Calculated properties

Formula & Symmetry & Case & Method & Remark & Result & observed \\
\hline
W$_3$O$_8$ & Cmmm & (001) biaxial strain, ε = +1.5% & DFT (PBE) & - & lattice parameter a 6.641 Å; lattice parameter b 10.44 Å; c-axis lattice parameter 3.807 Å; calculated density 8.548 g/cm3; average nearest-neighbor distance ⟨d$_{NN}$⟩ 1.931 Å; shortest W nearest-neighbour distance 1.903 Å & - \\
WMoSSe$_3$ & P3m1 & -1.5% [0001] uniaxial strain & GFN1-xTB (tight binding) & doubtful: it relaxed to a cell whose proportions differ from the given one's by over 8% & volume per atom 18 Å³/atom & - \\
Cr$_2$OSe & P$\bar{4}$m2 & - & DFT (LDA) & not the ground state & near-Fermi-level density of states (DOS, window half-width ≈ 0.2 eV) 0.567 states/eV per atom; average band velocity magnitude at E$_F$ 1.761 10⁵ m/s; degree of spin polarisation around E$_F$ 39.62 %; largest local magnetic moment (spin contribution) 2.137 Bohr magnetons & - \\
PbGeC$_2$ & P$\bar{4}$m2 & - & PET-OMAD-S (machine-learned potential) & - & volume per atom 15 Å³/atom & - \\
ScGaO3 & C2/m & - & RPBE & doubtful & directionally averaged hole effective mass (harmonic mean) 1.562 mₑ & - \\
TaWTe4 & P-6m2 & - & rev-vdW-DF2 & - & formation energy -0.2 eV per atom & - \\
CeNi4Si & Cmmm & -1.5% biaxial strain in the (001) plane & DFT (PBE) & - & largest Ce–ligand distance in the first coordination shell 3.227 Å; lattice strain Δd/d$_0$ of the (001) planes 1.260 % & - \\
Hg$_3$MgS$_2$Se$_2$ & P3m1 & - & PBE0 & - & theoretical VBM–CBM gap 1.2 eV & - \\
Zn$_2$PbSeTe$_2$ & Cm & - & DFT (r2SCAN) & - & volume per atom 31 Å³/atom & - \\
Sb$_2$WO$_6$ & Aea2 & (010) biaxial strain, ε = -1% & DFT (PBEsol) & doubtful & CBM effective mass 1.08 mₑ & - \\
marcasite-type RuAs2 & Pnnm & - & HSE06@PBE & doubtful: the k-points may have missed a band edge, or a crossing of bands & theoretical VBM–CBM gap 0.9 eV & band gap 0.69 eV (powder, temperature-dependent resistivity) \\
VWAs$_2$Cl$_2$ & P$\bar{6}$m2 & P = 4 GPa & r2SCAN+rVV10 & - & theoretical VBM–CBM gap 0.0 eV & - \\
PtNi & Pm$\bar{3}$m & - & AM05 & - & formation energy 0.0 eV per atom & PtNi (P4/mmm): formation enthalpy -19 kJ/mol (298 K, calorimetry) \\
Be5Sc & P6/mmm & - & TPSS & - & near-Fermi-level density of states (DOS, window half-width ≈ 0.2 eV) 0.276 states/eV per atom & - \\
ordered Ge$_{0.2}$Si$_{0.8}$C & R3m & - & DFT (r2SCAN) & - & theoretical minimum direct energy gap 3.828 eV & - \\
orthorhombic TiBaO$_3$ & - & - & GLLB-SC & doubtful & directionally averaged hole effective mass (harmonic mean) 1.513 mₑ & - \\